Simulation summary

At the r2SCAN meta-GGA level, Ti₂Rh (I4/mmm, no. 139) (uniaxial [001] strain of +1.5%) shows an atomic volume of 15 Å3/atom.

At the DFT (PBEsol) level, Mn₃O (P6₃22, no. 182) (remark: not the ground state) shows a theoretical density of 7.729 g/cm3, a mean nearest-neighbour distance of 1.918 Å, a unit-cell parameter a of 4.592 Å, a c-axis lattice parameter of 4.255 Å and an average O-site bond length (6 nearest neighbors) of 1.918 Å.

At the HSEsol+SOC level, Ni₃P₂ (P4̄m2, no. 115) shows a calculated bandgap of 0.0 eV.

According to WC, SrCdTi₂N₄ (P4mm, no. 99) (remark: doubtful: it includes the strain energy of another functional's geometry) has a formation energy per atom of -1.3 eV per atom.

At the r2SCAN+D3(BJ) level, As₂Te₅ (C2/m, no. 12) (+1% isotropic strain within the (100) plane) shows a distance from tellurium to the furthest atom in its first coordination sphere of 3.001 Å.

At the r2SCAN meta-GGA level, Zr₄FeCu₃ (P4/mmm, no. 123) shows a magnetic moment of 0.3 μ_B/atom.

At the DFT (PBEsol) level, Au₂CuSn (R3m, no. 160) shows a DOS near EF (about ±0.2 eV) of 0.351 states/eV per atom and a ⟨vF⟩ of 9.522 10⁵ m/s.

According to LAK, Mg₅HgS₄Se₂ (P3m1, no. 156) (-4.5% isotropic strain within the (112̄0) plane) has a CBM effective mass of 0.28 mₑ.

At the DFT (PBEsol) level, Al₄N₂AsSb (Pmm2, no. 25) (+1% isotropic strain within the (100) plane) (remark: doubtful: the k-mesh, or the interpolation on it, may be too coarse) shows an E(ε) − E(0) of 1.846 meV per atom and a ⟨σ∥⟩ (tension positive) of 0.750 GPa.

According to PET-OMat-S (machine-learned potential), Fe2GaC (P-6m2) (-2% biaxial strain in the (10-10) plane) (remark: doubtful) has an atomic volume of 10 Å3/atom.

According to MS1, CoPt₃Al₁₂ (P4/mmm, no. 123) (-1.5% isotropic strain within the (001) plane) has a DOS near EF (about ±0.4 eV) of 0.395 states/eV per atom and a ⟨σ∥⟩ (tension positive) of -4.404 GPa.

According to r2SCAN meta-GGA, BaMoSbO6 (P312) has an atomic volume of 16 Å3/atom.

According to HSE06 hybrid DFT, NiAgIn₄ (P4/mmm, no. 123) (remark: doubtful: it includes the strain energy of another functional's geometry) has a formation energy per atom of -0.1 eV per atom.

At the DFT (PBEsol) level, Cd₅CrNi₂O₈ (P4/mmm, no. 123) shows a lowest zone-center optical phonon frequency (negative if imaginary) of -147.3 cm⁻¹.

According to r2SCAN meta-GGA, ordered Cd₀.₅Hg₀.₅S (Pna2₁, no. 33) has a CBM effective mass of 0.09 mₑ.

According to r2SCAN meta-GGA, CaMgCd₂Al₂ (P3̄m1, no. 164) has a DOS near EF (about ±0.2 eV) of 0.346 states/eV per atom.

According to DFT (PBEsol), AgHgSI (Pmma) (+0.8% biaxial strain in the (001) plane) (remark: doubtful: it relaxed to a cell whose proportions differ from the given one's by over 8%) has an atomic volume of 28 Å3/atom. Measurements on unstrained AgHgSI (Pmma) find a volume of 29.06 Å³/atom (diffraction).

At the MACE-MPA-0 (machine-learned potential) level, TlYbS₂ (P6₃/mmc, no. 194) (remark: doubtful: it relaxed to a cell whose proportions differ from the given one's by over 8%) shows a single-crystal elastic constant C11 of 66.12 GPa, a single-crystal elastic constant C12 of 31.64 GPa, a single-crystal elastic constant C13 of 30.38 GPa, a single-crystal elastic constant C33 of 74.29 GPa and a single-crystal elastic constant C44 of -1.68 GPa.

According to mBEEF, NiRu (Pm3̄m, no. 221) has a formation energy per atom of 0.3 eV per atom.

According to DFT (PBEsol), Pd₃CuSn₂Sb₆ (R3̄, no. 148) has an atomic volume of 22 Å3/atom.

According to r2SCAN meta-GGA, ZrRuFeGe (F-43m) has a theoretical density of 9.255 g/cm3, a mean nearest-neighbour distance of 2.654 Å, a unit-cell parameter a of 6.129 Å and an average Zr-site bond length (8 nearest neighbors) of 2.654 Å.

According to r2SCAN meta-GGA, CaPt₂AlSn (P4/nmm, no. 129) (+2% axial strain along [110] at fixed cross-section) has a DOS near EF (about ±0.2 eV) of 0.533 states/eV per atom, an E(ε) − E(0) of 2.337 meV per atom and an axial stress under uniaxial loading (tensile positive) of 1.920 GPa.

According to DFT-LDA, V2Fe (I4/mmm) has a DOS near EF (about ±0.2 eV) of 1.096 states/eV per atom, a ⟨vF⟩ of 2.717 10⁵ m/s, a spin polarisation near the Fermi level of 12.48 % and a largest local magnetic moment (spin contribution) of 0.169 μB.

According to DFT (PBEsol), Ti₃Rh₆SnPb₂ (Immm, no. 71) (remark: without LO-TO splitting) has a highest phonon wavenumber at q = 0 (without LO–TO splitting) of 247 cm⁻¹.